PET-OMat-S (machine-learned potential) gives In2GaSb3 (I-4m2) (remark: without LO-TO splitting) a highest phonon wavenumber at q = 0 (without LO–TO splitting) of 190 cm^-1.

RPBE predicts that Nb2CN (C2/m) (remark: doubtful: it includes the strain energy of another functional's geometry) has a formation energy from the elements of -0.85 eV/atom.

LAK gives NaLi5 (P-3m1) (remark: doubtful: it includes the strain energy of another functional's geometry) a mixing enthalpy (reference states: Li and Na, both in space group Im-3m) of 26.74 meV/atom.

When NiS (P63/mmc) is measured, the volume is 13.60 Å³/atom (diffraction). PET-OMat-S (machine-learned potential) gives alpha-NiS (P63/mmc) a V/N of 13.3 Å^3/atom.

r2SCAN+SOC predicts that a lead-for-tin substitution (site 2 of 2) in Cu5AuSn2 (Amm2) (doped with 25% lead) has a DOS near E_F (about ±0.4 eV) of 0.272 states/eV per atom.

PBE+D3(BJ) predicts that B8P3N5 (Cm) has a m_e* of 0.42 m_e.

DFT-r2SCAN predicts that a (100)-oriented MnP-type tungsten monophosphide surface (8.5-Å-thick slab) has a work function φ of 5.00 eV.

PET-OMat-S (machine-learned potential) gives NbV2SnO8 (Immm) (remark: doubtful: the cell and its end members may not have kept one structure) an alloy formation enthalpy from the Cmmm parent compounds VSnO4 and NbVO4 of 26.76 meV/atom.

PBE+D3(BJ) gives a nanosheet of diarsenic triselenide (As2Se3) (C2/m) (thickness 1 layer) a m_e* of 0.12 m_e.

DFT-PBEsol gives a (11-20)-oriented wurtzite aluminum monophosphide surface (P6_3mc) (7.7-Å-thick slab) an electron affinity of 4.08 eV.

In experiments on GeO2 (P42/mnm), the volume is 9.21 Å³/atom (diffraction). PET-OMat-S (machine-learned potential) predicts that germanium(IV) oxide (GeO2) (I4_1/amd) has a V/N of 10.8 Å^3/atom.

DFT-PBEsol predicts that a (100)-oriented tetragonal copper cadmium germanium selenide surface (14.3-Å-thick slab) has a surface energy γ of 0.69 J/m2.